Simulation summary

We ran DFT (r2SCAN) on TiNi4H [Cmmm] and found that its density is 8.11 g/cc, its E_hull (compound itself excluded from the hull) is 15 meV/atom, its cohesive energy is 4.57 eV/atom and its density of states at the Fermi level is 0.20 per eV per atom.

We ran DFT (r2SCAN) on the (20-23) surface of Sr3Mg6Sn2Si3 [P63/m] (remark: perhaps lowered by a distortion) and found that its surface formation energy is 0.80 J/m2.

When YTe2S [Cmcm] is calculated with DFT (r2SCAN), the ρ(300 K) is 16.2 μΩ-cm.

We ran DFT (r2SCAN) on Mg4BeB7 [P-6m2] and found that its density is 2.52 g/cc, its E_hull (compound itself excluded from the hull) is 115 meV/atom, its cohesive energy is 4.54 eV/atom and its density of states at the Fermi level is 0.27 per eV per atom.

When Mo4SiO8 [F-43m] (gap: own, wavelength: 589, thickness: 500) is calculated with r2SCAN with independent particles and r2SCANh's gap, at 589 nm, the refractive index at 589 nm (for photon energies below the direct gap) is 4.04 and the double refraction at 589 nm (if that is longer than the direct-gap wavelength) is 0.000.

When Tl2GaTi(AsO4)3 [P213] is calculated with Boltzmann equation in r2SCAN, the r2SCAN coherence fraction κ_C/(κ_P + κ_C) at room temperature is 70 %, the anisotropy factor κ_lat(max)/κ_lat(min) at room temperature from the BTE with the r2SCAN meta-GGA is 1.00, the minimum principal component of κ_ph(300 K) from the BTE at the r²SCAN level is 1.15 W/(m·K), the mean phonon Γ/ω (r2SCAN, 300 K) is 5.2 % and the lattice thermal conductivity (κ_xx + κ_yy + κ_zz)/3 at room temperature (r2SCAN, BTE) is 1.15 W/(m·K).

We ran DFT (r2SCAN) on Ba2BiCdO6 [Fm-3m] and found that its spin polarization of the current (negative for minority spin) is 0.00 %, its ω_p,min over all directions is 2.76 eV, its largest principal plasma frequency is 2.76 eV, its ρ_0λ is 25.4 10⁻¹⁶ Ω m², its ρ_0λ along the optimal transport axis is 25.4 10⁻¹⁶ Ω m² and its ρ_0λ along the worst transport axis is 25.4 10⁻¹⁶ Ω m².

When α-MnTe is calculated with r2SCAN+U, the total magnetic moment per atom is 0.00 μB per atom.

We ran Meep, on r2SCAN with the gap of HSE06 on Gd8Sc8W7TeO48 [P1] (gap: HSE06, wavelength: 193, period: 100, width: 28, height: 150) and found that its extinction ratio of the wire-grid polariser at a wavelength of 193 nm is 43.5 dB and its optical transmission through the wire-grid polarizer (WGP) at 193 nm is 33 %.

We ran hybrid DFT (HSE06) on Y2GaRuO6 [P21/c] and found that its computed minimum direct band gap is 2.04 eV.

Experiment gives Na2O2 (P-62m) a volume of 12.40 Å³/atom (diffraction). When Na2O2 [P-62m] is calculated with DFT (r2SCAN), the volume per atom is 12.1 Å³ per atom.

When Na3Cu3SeS2 [Pmmn] is calculated with r2SCAN+rVV10, the incompressibility is 54 GPa.

When the (103) surface of AgBr2 [P4/nmm] is calculated with r2SCAN+rVV10 (remark: perhaps lowered by a distortion), the surface formation energy is 0.20 J/m2.

When Ca7YPd8 [Pmm2] is calculated with phonons alone in r2SCAN, at 300 K, the electron mean free path λ at room temperature (r2SCAN, with any SOC correction) is 27.6 nm and the intrinsic (phonon-limited) resistivity ρ_e-ph at room temperature (r²SCAN plus SOC correction, if any) is 13.64 μΩ-cm.

We ran r2SCAN+rVV10 on LiGe3As3 [C2/m] and found that its heat of formation is -0.17 eV/atom.

We ran DFT (r2SCAN) on Fe2PtCu [P4/mmm] and found that its heat of formation is -0.17 eV/atom.

When LiCo4AlO8 [F-43m] (temperature: 300, grain: 20) is calculated with r2SCAN+U, the phonon thermal conductivity κ_ph in the direction where it is highest, from the Boltzmann equation with r2SCAN+U at room temperature is 77.52 W/(m·K), the average κ_L at room temperature without isotope scattering (r2SCAN+U, phonon BTE) is 77.93 W/(m·K), the 4-phonon to total scattering rate ratio τ_4ph⁻¹/τ_tot⁻¹ for heat-carrying modes (phonon BTE, r2SCAN+U, 300 K) is 2.0 %, the phonon mean free path at 50% cumulative lattice thermal conductivity at room temperature (BTE, r2SCAN+U) is 282.6 nm, the BTE-calculated LTC along the a axis at room temperature using r2SCAN+U is 77.52 W/(m·K) and the lattice thermal conductivity along the b axis at room temperature (BTE, r2SCAN+U) is 77.52 W/(m·K).

We ran DFT (r2SCAN) on the (10-13) surface of Cs2GeH3 [P3m1] and found that its surface formation energy is 0.15 J/m2.

We ran Boltzmann equation in r2SCAN, with Be's mass set to 72.6 on BeGeN2 [Pna21] (temperature: 300, mass of: Be, mass: 72.6) and found that its wave-like tunneling fraction of the lattice thermal conductivity at room temperature from the Boltzmann transport equation in r2SCAN with the mass of one element altered is 0.36 %, its r2SCAN BTE 4ph share of heat-carrying phonon scattering at room temperature with mass substitution on one element is 2.4 %, its phonon MFP at 50% κ_L accumulation at room temperature from the r2SCAN BTE with the atomic mass of one element modified is 200.7 nm, its κ_L along a at room temperature (BTE, r2SCAN, one element's mass modified) is 53.51 W/(m·K), its κ_L along b at room temperature (r2SCAN, phonon BTE, modified mass for one element) is 56.37 W/(m·K) and its c-axis lattice thermal conductivity at room temperature from the Boltzmann transport equation in r2SCAN with the atomic mass of one element altered is 56.42 W/(m·K).

When antiperovskite Mn3HgN [Pm-3m] is calculated with DFT (r2SCAN), the total magnetic moment per atom is 0.73 μB per atom.

We ran DFT (r2SCAN) on a (230)-oriented surface of CdBe3Se4 [Pmn21] and found that its surface formation energy is 0.39 J/m2.

We ran DFT (r2SCAN) on Zn2Pt2SnO8 [Pnnm] and found that its density is 7.99 g/cc, its E_hull (compound itself excluded from the hull) is 86 meV/atom and its cohesive energy is 4.25 eV/atom.

When AgMg2InS4 [Cmmm] is calculated with hybrid DFT (HSE06), the computed band-gap energy is 0.82 eV.

We ran r2SCAN+rVV10 on CdInGaSnP4 [P222] and found that its density is 4.69 g/cc, its E_hull (compound itself excluded from the hull) is 31 meV/atom and its cohesive energy is 3.35 eV/atom.